Calculated properties

We ran PET-OMat-S (machine-learned potential) on WP (space group P6₃/mmc, #194) (2.5 GPa, wurtzite starting geometry) and found that its volume per atom is 17.8 Å3/atom. As measured, WP (Pnma) at ambient pressure has a volume of 14.39 Å³/atom (diffraction).
When VTiSi₂ (space group Pmmm, #47) is calculated with SCAN, the volume per atom is 13.7 Å3/atom.
We ran PET-MAD-S 1.6 (machine-learned potential) on Pd₂NCl (space group P4₂, #77) and found that its volume per atom is 19.1 Å3/atom.
We ran MACE-MPA-0 (machine-learned potential) on Al₂In₂O₃S₃ (space group R3, #146) (at p = 5 GPa) and found that its volume per atom is 13.9 Å3/atom.
When LaBi2FeO6 (space group R3) (at 15 GPa) is calculated with r2SCAN, the volume per atom is 13.1 Å3/atom.
We ran PET-MAD-S 1.6 (machine-learned potential) on CuLiF₂ (space group P4/mmm, #123) and found that its volume per atom is 10.3 Å3/atom.
We ran PET-OMat-S (machine-learned potential) on hcp Ag and found that its volume per atom is 17.9 Å3/atom. Experimentally, Ag (P63/mmc) has a volume of 17.81 Å³/atom (diffraction).
When Nb₂SrBaO₆ (space group Fm3̄m, #225) (ε_biax = +0.5% in the (001) plane) is calculated with LDA, the volume per atom is 13.0 Å3/atom.
When Y-SnCsI₃ is calculated with PBEsol, the volume per atom is 42.8 Å3/atom. As measured, it has a volume of 43.59 Å³/atom (300 K, diffraction).
We ran GFN1-xTB (tight binding) on Ge₅Si₃ (space group Pmm2, #25) and found that its volume per atom is 23.4 Å3/atom.
We ran SevenNet-0 (machine-learned potential) on SnSc₂O₅ (space group Cmcm, #63) and found that its volume per atom is 13.8 Å3/atom.
We ran LDA on Ni₂GeSi (space group Pmm2, #25) (under uniaxial strain of +1.6% in the [100] direction) and found that its volume per atom is 11.7 Å3/atom.
When In₃P₂Sb (space group I4̄m2, #119) is calculated with PBE+D4, the volume per atom is 28.7 Å3/atom.
We ran TPSS on ScGe2TaO6 (space group Amm2) and found that its volume per atom is 13.4 Å3/atom.
We ran PET-OMat-S (machine-learned potential) on Hf3MoN4 (space group Imm2) and found that its volume per atom is 11.2 Å3/atom.
When FeMn (space group Pm3̄m, #221) is calculated with LDA, the volume per atom is 10.3 Å3/atom.
We ran LDA on Al₆NiTiMo (space group P2, #3) (at p = 7.5 GPa) and found that its volume per atom is 13.8 Å3/atom.
When W2Mo (space group Fmmm) (-0.75% uniaxial strain along [010]) is calculated with PET-MAD-S 1.6 (machine-learned potential), the volume per atom is 15.8 Å3/atom.
When Au₂SrAs₂ (space group P4/nmm, #129) is calculated with PBEsol, the volume per atom is 21.6 Å3/atom.
We ran LDA on Cd₂AsCl (space group R3m, #160) (at p = 2 GPa) and found that its volume per atom is 26.4 Å3/atom.
When VCr2AlO6 (space group R3) (-1% biaxial strain in the (0001) plane) is calculated with PBE (remark: not the ground state), the volume per atom is 9.6 Å3/atom.
When Ge3SiO8 (space group Immm) is calculated with rigid-ion Morse (force field), the volume per atom is 9.1 Å3/atom.
We ran PBEsol on ZrHfC₂ (space group R3̄m, #166) and found that its volume per atom is 12.5 Å3/atom.
We ran MACE-MPA-0 (machine-learned potential) on CO₂ (space group P3₁21, #152) (at p = 4 GPa) and found that its volume per atom is 7.2 Å3/atom. Experimentally, CO2 (Pa-3) at ambient pressure has a volume of 14.82 Å³/atom (150 K, diffraction).
When SrSiSb (space group R3, #146) is calculated with PET-OMAD-S (machine-learned potential), the volume per atom is 29.2 Å3/atom.
When Na₆S₅O (space group P3, #143) (under uniaxial strain of +1% in the [11̄00] direction) is calculated with MACE-MPA-0 (machine-learned potential), the volume per atom is 22.7 Å3/atom.
When SnNbSr₂O₆ (space group P4/m, #83) is calculated with PBE, the volume per atom is 14.3 Å3/atom.
When Ru₂B₃ (space group P6₃/mmc, #194) (ε_biax = +1% in the (101̄0) plane) is calculated with PET-MAD-S 1.6 (machine-learned potential), the volume per atom is 9.5 Å3/atom. Experimentally, unstrained Ru2B3 (P63/mmc) has a volume of 9.36 Å³/atom (diffraction).
When Sn₂HfBa₃O₉ (space group P4/mmm, #123) is calculated with SevenNet-l3i5 (machine-learned potential), the volume per atom is 14.7 Å3/atom.
We ran PET-OMAD-S (machine-learned potential) on ZnMgO₂ (space group P3m1, #156) and found that its volume per atom is 11.9 Å3/atom.
We ran PBEsol on AlInN₂ (space group P3m1, #156) (ε_biax = +1% in the (0001) plane) and found that its volume per atom is 13.1 Å3/atom.
When Sc₂O₃ (space group R3̄c, #167) (under uniaxial strain of +2% in the [0001] direction) is calculated with PBEsol, the volume per atom is 11.7 Å3/atom. In experiments on unstrained Sc2O3 (Ia-3), the volume is 11.89 Å³/atom (296 K, diffraction).